Q: What does HSE03 give for cubic Sc4PSe3 (Pm-3m, #221)?
A: The mean atomic volume is 19.7 Å³/atom.

Q: What does vdW-DF-cx give for rhombohedral BS (R3m, #160)?
A: The mean atomic volume is 13.6 Å³/atom.

Q: What does MACE-MPA-0 (machine-learned potential) give for cubic Rh6Y2BC (Fm-3m, #225)?
A: The mean atomic volume is 14.7 Å³/atom.

Task: estimate the PBEsol result for thortveitite-type Ca2As2O7 (C2/m).
Answer: mean atomic volume 14.3 Å³/atom

Task: estimate the PET-OMAD-S (machine-learned potential) result for chalcopyrite InCuSe2.
Answer: mean atomic volume 24.1 Å³/atom
Experimentally, it has a volume of 24.24 Å³/atom (diffraction).

Task: estimate the LDA result for trigonal SnGe6C (P3m1, #156) (+2.25% uniaxial strain parallel to [0001]).
Answer: mean atomic volume 21.0 Å³/atom

Q: What does BLYP give for Hf2Ti2Al3 (P6/mmm)?
A: The mean atomic volume is 18.7 Å³/atom.

Q: What does HSE06 give for tetragonal PdRhAs (P4/nmm, #129)?
A: The mean atomic volume is 15.3 Å³/atom.